DFT results

SnGeO2, sheet by HSEsol (remark: doubtful) -> electron affinity 3.45 eV
ScGaInAs3 (I4mm) by rev-vdW-DF2 (remark: doubtful: it includes the strain energy of another functional's geometry) -> formation energy -0.42 eV/atom
CdPb3S4 (Pmmm), +2% equibiaxial strain in (001) by r2SCAN -> volume 25.7 Å³/atom
WVO4 (Cmmm), +0.5% uniaxial strain along [010] by PBE -> computed band gap 0.00 eV
PtHfSi2 (Pmn21), -3.6% equibiaxial strain in (001) by PET-OMAD-S (machine-learned potential) -> volume 14.8 Å³/atom
ordered In0.5Al0.25Ga0.25N (Cm), +1% biaxial strain in (100), no Poisson relaxation by GFN1-xTB (tight binding) -> energy relative to the unstrained cell 1.814 meV/atom, mean in-plane stress, positive in tension 1.913 GPa
wurtzite silicon carbide by PBE0 -> computed band gap 3.93 eV; vs experimental value: band gap = 3.33 eV (2H, indirect, exciton gap)
ordered Ba0.5Sr0.5TiO3 (Fm-3m), uniaxial ε_[001] = +1.6%, ε⊥ = 0 by PBE -> computed smallest direct gap 1.732 eV; vs experimental value: Ba0.5Sr0.5TiO3 (alloy, Pm-3m): smallest direct gap = 3.96 eV (film, optical transmittance)
Y3Ge6N11 (P4bm), +0.5% equibiaxial strain in (001) by PBEsol -> strain normal to the (001) plane -0.058 %
MnS (R-3m), on the lattice of MnSe by PBE -> mean distance to the nearest neighbour 2.700 Å, mean distance from the S site to its 6 nearest neighbours 2.700 Å
NiPtCoFe (Pmmm) by MACE-MPA-0 (machine-learned potential) (remark: without LO-TO splitting) -> highest zone-center phonon frequency 227 cm-1
ZrHf2Si3O12 (P1) by WC -> mean electron effective mass 2.41 m_e
TiSSe (P-3m1) by LDA+SOC -> density of states within about 0.2 eV of the Fermi level 0.288 states/eV per atom
FeLi2Te2 (P-4m2), AFM stacking of FM (100) layers by PBE -> density 4.211 g/cm³, mean distance to the nearest neighbour 2.708 Å
Mo2Nb (P-3m1) by r2SCAN (remark: doubtful) -> mean Fermi velocity 7.661 10⁵ m/s
ZnSiS3 (R3c) by PET-OMat-S (machine-learned potential) -> elastic constant C44 17.59 GPa, Poisson's ratio (Hill average) 0.344, longitudinal speed of sound in a polycrystal 5.763 km/s, transverse speed of sound in a polycrystal 2.810 km/s, elastic Debye temperature 363.3 K
ordered W0.5Mo0.5O3 (Cmm2), [001] axis strained uniaxially by +1.5% by r2SCAN -> longest distance from Mo to its first shell of neighbours 1.795 Å, mean transverse strain -0.474 %
PbGeO2S2 (Cmmm) by PBE -> lattice constant a 6.543 Å, lattice constant b 8.682 Å, lattice constant c 3.715 Å, density 5.916 g/cm³, mean distance to the nearest neighbour 2.138 Å
B2 RuTi (Pm-3m), +3.6% equibiaxial strain in (111) by PBEsol -> density of states within about 0.2 eV of the Fermi level 0.275 states/eV per atom, mean Fermi velocity 6.300 10⁵ m/s, energy relative to the unstrained cell 38.00 meV/atom, mean in-plane stress, positive in tension 11.67 GPa
LaH2F (P6/mmm), [11-20] axis strained uniaxially by -1% by r2SCAN -> static dielectric constant 13.2
ordered Mg0.5Zn0.5GeO3 (R3), uniaxial ε_[11-20] = +2.4%, ε⊥ = 0 by PBEsol -> hole mass (harmonic mean over directions) 2.261 m_e, energy relative to the unstrained cell 5.637 meV/atom, uniaxial stress, positive in tension 8.009 GPa
W3Ti2HfN6 (P3m1), -1% equibiaxial strain in (0001) by PET-OMAD-S (machine-learned potential) -> volume 9.9 Å³/atom
L12 Pt3Cd by AM05 -> volume 15.7 Å³/atom
IrCo3 (Cmmm), +1.5% biaxial strain in the (001) plane by SevenNet-l3i5 (machine-learned potential) -> volume 11.9 Å³/atom
Sb2AsPF (C2/m) by PBE+D3(BJ) -> lattice constant a 10.90 Å, lattice constant b 3.917 Å, lattice constant c 11.27 Å, density 5.638 g/cm³, mean distance to the nearest neighbour 2.376 Å, β of the conventional cell 115.6 °
HgZnTe2 (P63mc) by vdW-DF2 -> formation energy -0.25 eV/atom
Li2CuW2O8 (P-1), +1.5% uniaxial strain along [100] by PBE -> net magnetic moment 0.08 μB/atom
Si (silicon) (Ia-3) by PBE -> transverse speed of sound in a polycrystal 4.970 km/s, elastic Debye temperature 617.2 K; vs experimental value: Debye temperature = 517 K (polycrystal, calorimetric, low-temperature heat capacity); Si (Fd-3m): transverse speed of sound = 5.32 km/s (298 K, quasi-isotropic)
Sr2HfTiO6 (I4/m) by PBEsol (remark: doubtful) -> hole mass (harmonic mean over directions) 1.841 m_e
1T-titanium diselenide (P-3m1), +2% equibiaxial strain in (0001) by PBE+D3(BJ) -> volume 21.1 Å³/atom; vs experimental value: unstrained TiSe2 (P-3m1): volume = 21.80 Å³/atom (diffraction)
ordered W0.5Mo0.5SSe (P-6m2), -1.5% equibiaxial strain in (0001) by PBE+D3(BJ) -> lowest optical phonon at the zone centre (negative if imaginary) 31.22 cm⁻¹, mean electronic relative permittivity 13.05, long-wavelength refractive index (mean over directions) 3.613
Mg2CrP2O9 (Iba2) by PBE+U -> net magnetic moment 0.14 μB/atom